kesterite copper zinc germanium selenide, -4.5% biaxial strain in the (100) plane by PBE+D3 → calculated minimum vertical band gap 0.175 eV; vs measured: unstrained Cu2ZnGeSe4 (I-4): band gap = 1.38 eV (powder, diffuse reflectance)
ordered Sn0.25Si0.75O2 in No. 12 by GW (G0W0@PBE) → calculated minimum vertical band gap 5.317 eV
ordered W0.5Mo0.5Se2 in No. 59, -1.5% uniaxial strain along [001] by PBE0 → calculated minimum vertical band gap 2.296 eV; vs measured: unstrained W0.5Mo0.5Se2 (alloy, P63/mmc): smallest direct gap = 1.6 eV (80 K, reflectance)
β-gallium oxide in No. 12, +2.4% biaxial strain in the (001) plane by HSE06@PBE → calculated minimum vertical band gap 3.616 eV; vs measured: unstrained Ga2O3 (β, C2/m): smallest direct gap = 4.9 eV (ARPES)
strontium titanate in No. 74, -1.5% uniaxial strain along [100], other dimensions held by DFT (PBE) → calculated minimum vertical band gap 2.022 eV; vs measured: unstrained SrTiO3 (cubic perovskite, Pm-3m): smallest direct gap = 3.75 eV
NbTaO5 in No. 1 by r²SCAN+D3(BJ)-ATM → calculated minimum vertical band gap 3.233 eV
H2HgGeO4 in No. 26, on the lattice of H2HgSiO4 by HSE06@PBE (remark: doubtful: a control may not isolate what it is meant to, or may not be quite as described) → calculated minimum vertical band gap 2.142 eV
alpha-GeTe in R3m, +1.6% biaxial strain in the (11-20) plane, other dimensions held by HSE03 → calculated minimum vertical band gap 0.829 eV
MgPbSn2O6 in R3 by HSE06 hybrid DFT → calculated minimum vertical band gap 3.474 eV
InAlAg2Te4 in No. 82 by DFT (PBEsol) → calculated minimum vertical band gap 0.579 eV
GST124, 2D form, +2% uniaxial strain along a shortest lattice vector by HSE06@PBE → calculated minimum vertical band gap 1.133 eV
AlGa2Sc3N6 in No. 156, +3% biaxial strain in the (0001) plane by HSE06 hybrid DFT → calculated minimum vertical band gap 3.275 eV
GaInO3 in No. 194, -0.8% biaxial strain in the (0001) plane by DFT-LDA → calculated minimum vertical band gap 2.075 eV; vs measured: unstrained GaInO3 (β-Ga2O3 type, C2/m): band gap = 3.3 eV (approximate)
rhombohedral molybdenum disulfide by r2SCAN meta-GGA → calculated minimum vertical band gap 1.870 eV
Zr2BiCsO6 in No. 123 by WC → calculated minimum vertical band gap 2.567 eV
Zn4SSe2Te in No. 6 by AM05 → calculated minimum vertical band gap 0.577 eV